According to r²SCAN, the (031) face of Ir2Ru in Immm has a specific surface energy of 2.6 J/m².
At the Boltzmann equation in r2SCAN+rVV10 level, Al4ZnAs4Se in R3m shows a relative coherence contribution to the lattice thermal conductivity at 300 K (BTE, r2SCAN) of 0.43 %, a lattice thermal conductivity anisotropy ratio κ_max/κ_min at 300 K (BTE, r2SCAN) of 1.96, a lowest directional κL at 300 K (r2SCAN, phonon BTE) of 14.81 W/(m·K), a r2SCAN BTE mode-averaged phonon linewidth normalized by frequency at 300 K of 0.49 % and an average lattice thermal conductivity at 300 K (r2SCAN+rVV10) of 24.32 W/(m·K).
According to r2SCAN with independent particles and HSE06's gap, where absorption reaches 1 per μm, AgPS in Pnma (remark: by direct transitions alone, 0.29 eV above the indirect gap) has a photon energy at α = 1 × 10⁴ cm⁻¹ of 1.15 eV.
According to r²SCAN, BaSeF in C2/m has a lattice contribution to the thermal conductivity at 300 K, maximized over direction (Boltzmann equation, r2SCAN functional) of 2.60 W/(m·K).
At the HSE06 level, SnHgS in Pmn21 shows a theoretical Eg of 1.2 eV.
At the r²SCAN level, ZrHf2N4 in Cmcm shows a calculated density of 9.99 g/cm^3, a signed distance to the hull of all other phases (positive above) of -5 meV/atom and a cohesive energy (E_coh) of 7.22 eV per atom.
At the r²SCAN level, GaPd2Pr in Pnma (remark: 4f moments left out) shows a net magnetization of 0.0 μB/atom.
At the r2SCAN+rVV10 level, SrP in P-62m shows a mean atomic volume of 28 Å3/atom. As measured, it has a volume of 28.14 Å³/atom (diffraction).